DFT results

- Pb₄Sn₄SeTe₇ (space group R3m, No. 160), pressure: 1.5 GPa: PBEsol V/N 30.7 Å^3/atom
- MgZnIn2 (space group R-3m): PBEsol (remark: without LO-TO splitting) highest phonon wavenumber at q = 0 (without LO–TO splitting) 234 cm-1
- WCoPt₂ (space group I4/mmm, No. 139), ferromagnetic: SOGGA11 (remark: doubtful: it includes the strain energy of another functional's geometry) ΔEf -0.23 eV/atom
- As₂SSe₂ (space group C2/m, No. 12): LDA (remark: doubtful) absorption edge at α = 10 μm⁻¹ 1.073 eV
- Pt2FeNi2Si2 (space group C2/m), spins up-up-down: HISS calculated band gap 0.00 eV
- ScNiAl2 (space group Cmcm): N12 calculated band gap 0.00 eV
- ZrVMo₂N₄ (space group P2/m, No. 10), P2/m-ordered, unlike-pair fraction 22%: HSE06 calculated band gap 0.00 eV
- Ta₄Ge₃P (space group R-3m, No. 166): r²SCAN ΔEf -0.11 eV/atom
- GeSb₄S₇ (space group P-3m1, No. 164), (0001) biaxial strain, ε∥ = +1.5%, ε⊥ = 0: HSE06 average electron effective mass 0.23 m0
- NiZn₂Cu₅ (space group Pmmm, No. 47): PET-OMat-S (machine-learned potential) (remark: without LO-TO splitting) highest phonon wavenumber at q = 0 (without LO–TO splitting) 248 cm-1
- Cr₂PdTe₆ (space group P-31m, No. 162), pressure: 2 GPa: PBEsol+SOC total magnetic moment per atom 0.55 Bohr magnetons per atom
- RhIn2 (space group Fm-3m): rSCAN V/N 21.1 Å^3/atom
- C₁₀H₆Te₂ (space group P-1, No. 2), pressure: 0.5 GPa: rVV10 V/N 12.2 Å^3/atom; vs expt.: C10H6Te2 (P-1) at ambient pressure: volume = 13.11 Å³/atom (298 K, diffraction)
- chalcopyrite-type CuPN₂: PBEsol average electron effective mass 0.42 m0
- Fe₅Pt₄Pd (space group Pmmm, No. 47), pressure: 12 GPa: r²SCAN total magnetic moment per atom 1.77 Bohr magnetons per atom
- TiCu₂Al (space group Pm-3m, No. 221): BEEF-vdW average DOS within approximately ±0.4 eV of the Fermi level 0.644 states/eV per atom, electron spin polarization in an energy window around EF -0.71 %, maximum atom-resolved spin moment 0.926 μB